Simulation summary

Task: estimate the GLLB-SC result for Rb5AgTe3 (P-62m, No. 189) (at 1 GPa) (remark: doubtful).
Answer: hole mass (harmonic mean over directions) 3.001 m_e

Q: What does PET-MAD-S 1.6 (machine-learned potential) give for ZrTi3Si8 (Amm2, No. 38) (-1.5% uniaxial strain along [100])?
A: The volume is 14.7 Å³/atom.

Q: What does r2SCAN meta-GGA give for a two-dimensional (2D) nanosheet of PbSe (+1% uniaxial strain in its plane, at right angles to a shortest lattice vector, other dimensions held)?
A: The mean electron effective mass is 0.14 m_e.

Task: estimate the DFT (PBE) result for Li2NbBiO6 (R-3, No. 148).
Answer: computed band gap 1.27 eV

Task: estimate the r2SCAN+rVV10 result for LuNbO2Se2 (P-4m2, No. 115) (at 8 GPa).
Answer: computed band gap 0.00 eV

Q: What does DFT-LDA give for TiNbN2 (P4/mmm, No. 123) (remark: doubtful: it includes the strain energy of another functional's geometry)?
A: The formation energy is -1.80 eV/atom.

Task: estimate the DFT (PBEsol) result for Lu2C2O7 (C2/m, No. 12).
Answer: mean electron effective mass 0.92 m_e

Task: estimate the LDA (VWN) result for Ga4Se3S (R3m).
Answer: computed smallest direct gap 0.712 eV

In experiments on InGaP2 (alloy, F-43m), the highest zone-centre phonon is 372 cm⁻¹ (infrared transmission).
Q: What does DFT (PBEsol) give for CuAu-ordered InGaP2 (P-4m2, No. 115) (remark: without LO-TO splitting)?
A: The highest zone-center phonon frequency is 337 cm-1.

Q: What does DFT (PBEsol) give for Ta3VSe10 (Cm, No. 8) (-1% biaxial strain in the (001) plane)?
A: The lattice constant a is 12.17 Å, the lattice constant b is 6.522 Å, the lattice constant c is 11.02 Å, the density is 5.881 g/cm³, the mean distance to the nearest neighbour is 2.393 Å and the shortest distance from Se to its first shell of neighbours is 2.312 Å.

Q: What does DFT (PBE) give for GeF2 (P42/mnm)?
A: The computed smallest direct gap is 3.045 eV.

Q: What does DFT (PBEsol) give for a two-dimensional (2D) nanosheet of NbMoTe4?
A: The density of states within about 0.2 eV of the Fermi level is 0.756 states/eV per atom.

Task: estimate the DFT (PBE) result for NiAl2 (Immm) (-2.4% biaxial strain in the (001) plane).
Answer: density of states within about 0.2 eV of the Fermi level 0.280 states/eV per atom, mean Fermi velocity 7.493 10⁵ m/s, energy relative to the unstrained cell 5.719 meV/atom and mean in-plane stress, positive in tension -2.587 GPa

Q: What does DFT (PBE) give for Zn2HfSnO6 (R3, No. 146) (-1% uniaxial strain along [0001])?
A: The lattice constant a is 5.351 Å, the lattice constant c is 14.23 Å, the density is 7.397 g/cm³, the mean distance to the nearest neighbour is 2.017 Å, the shortest distance from Zn to its first shell of neighbours is 1.994 Å and the longest distance from Zn to its first shell of neighbours is 2.016 Å.

Task: estimate the DFT (PBE) result for a two-dimensional (2D) nanosheet of WMoTe4 (-0.8% biaxial strain in its plane).
Answer: electron affinity 3.61 eV

Task: estimate the optB88-vdW result for CsSrCl3 (Cm, No. 8) (-1.5% uniaxial strain along [100]) (remark: doubtful).
Answer: mean electron effective mass 0.40 m_e

Q: What does DFT (PBE) give for In2AlP3 (P3m1, No. 156) (remark: doubtful)?
A: The static dielectric constant is 12.9.

Task: estimate the DFT (PBEsol) result for NaLiTa2O6 (R3, No. 146).
Answer: computed band gap 3.32 eV

Q: What does r2SCAN meta-GGA give for zinc-blende BeS (F-43m) (-1% uniaxial strain along [001])?
A: The static dielectric constant is 7.0.

In experiments on SiO2 (P42/mnm), the optical gap is 8.75 eV (single crystal, 290 K, optical absorption threshold).
Task: estimate the DFT (PBEsol) result for SiO2 (C2221, No. 20).
Answer: computed smallest direct gap 5.566 eV

Q: What does HSEsol give for Lu2HfSiO7 (Cm, No. 8)?
A: The computed smallest direct gap is 6.150 eV.

Q: What does DFT (PBE) give for BiRuAl2O6 (R3) (on the lattice of BiRuFe2O6)?
A: The density of states within about 0.2 eV of the Fermi level is 0.474 states/eV per atom, the spin polarisation near the Fermi level is -99.09 % and the largest spin moment on one atom is 0.586 μB.

Q: What does DFT (PBEsol) give for InAlSe3 (C2/m, No. 12)?
A: The shortest distance from In to its first shell of neighbours is 2.550 Å and the longest distance from In to its first shell of neighbours is 2.695 Å.

Experimentally, unstrained SnO2 (P42/mnm) has an electronic permittivity of 4.1 (approximate value). Experimentally, unstrained SnO2 (rutile, P42/mnm) has a refractive index of 2.006.
Task: estimate the r2SCAN meta-GGA result for alpha-PbO2-type SnO2 (Pbcn, No. 60) (-2.25% uniaxial strain along [100]).
Answer: lowest optical phonon at the zone centre (negative if imaginary) 146.1 cm⁻¹, mean electronic relative permittivity 4.194 and long-wavelength refractive index (mean over directions) 2.048

In the lab, unstrained Li2MnF6 (P-3m1) shows a volume of 10.44 Å³/atom (diffraction).
Q: What does MACE-MPA-0 (machine-learned potential) give for Li2MnF6 (P-3m1) (+2% biaxial strain in the (0001) plane)?
A: The volume is 11.2 Å³/atom.

Q: What does MACE-MPA-0+D3(BJ) (machine-learned potential) give for ZnAl2HfO6 (P-3m1, No. 164)?
A: The elastic constant C44 is 53.22 GPa and the Poisson's ratio (Hill average) is 0.269.

Task: estimate the r2SCAN meta-GGA result for TiSn3O8 (I-42m).
Answer: computed band gap 2.51 eV

Task: estimate the r2SCAN meta-GGA result for Sc2Fe17C3 (R-3m) (remark: doubtful: it includes the strain energy of another functional's geometry).
Answer: formation energy 0.00 eV/atom

Task: estimate the SevenNet-l3i5 (machine-learned potential) result for NiRhCo2 (P3m1, No. 156).
Answer: shear modulus (Hill average) 77.31 GPa, Young's modulus (Hill average) 208.2 GPa, elastic constant C11 340.6 GPa, elastic constant C12 204.6 GPa, elastic constant C13 135.2 GPa and elastic constant C33 402.5 GPa

Q: What does GW (G0W0 from PBE) give for Al2SeS (P-6m2, No. 187) (-1.5% biaxial strain in the (0001) plane)?
A: The computed smallest direct gap is 3.268 eV.

When unstrained BaTiO3 (Amm2) is measured, the volume is 12.85 Å³/atom (diffraction).
Task: estimate the DFT (PBEsol) result for orthorhombic perovskite BaTiO3 (+2.4% biaxial strain in the (001) plane).
Answer: volume 13.3 Å³/atom

Task: estimate the PBE+D4 result for a sheet of Ga3Se2S (+3% biaxial strain in its plane).
Answer: electron affinity 4.50 eV